Computed values

r2SCAN+D3(BJ)-ATM run on tetragonal ZnSe (space group I4/m) (remark: doubtful: it includes the strain energy of another functional's geometry) finished: formation energy = -0.7 eV per atom [observed: ZnSe (F-43m): formation enthalpy = -170 kJ/mol, or -0.881 eV per atom (give or take 0.022, at room temperature, by oxide-melt solution calorimetry)]
HSE06 run on Co2FeAl (space group Fm-3m) (remark: without LO-TO splitting) finished: highest zone-center phonon frequency = 350 cm⁻¹
WC run on tetragonal In₂SbTe (space group P4/mmm) finished: calculated band gap = 0.0 eV
PBEsol run on tetragonal Mg₄RhAg (space group P4/mmm) finished: lowest optical phonon at the zone centre (negative if imaginary) = 64.00 cm⁻¹
PET-OMAD-S (machine-learned potential) run on orthorhombic SrAg₂GaZn (space group Imm2) (remark: doubtful: it relaxed to a cell whose proportions differ from the given one's by over 8%) finished: shear modulus (Hill average) = 14.04 GPa, Young's modulus (Hill average) = 39.06 GPa, Poisson's ratio (Hill average) = 0.391, longitudinal speed of sound in a polycrystal = 3.373 km/s, transverse speed of sound in a polycrystal = 1.428 km/s, elastic Debye temperature = 173.8 K
SevenNet-l3i5+D3(BJ) (machine-learned potential) run on Bi2SiO5 (space group Cmc21), +3.6% shear strain between [001] and [010] finished: energy relative to the unstrained cell = 2.820 meV/atom, shear stress = 1.801 GPa
r2SCAN run on MgSi4 (space group I4/m) finished: volume = 16 Å³ per atom
r2SCAN run on rhombohedral ordered Mg₀.₇₅Zn₀.₂₅O (space group R3̄m), -1.5% uniaxial strain along [0001] finished: lattice constant a = 2.992 Å, lattice constant c = 28.74 Å, density = 4.524 g/cm³, mean distance to the nearest neighbour = 2.094 Å, shortest distance from O to its first shell of neighbours = 2.083 Å, longest distance from O to its first shell of neighbours = 2.128 Å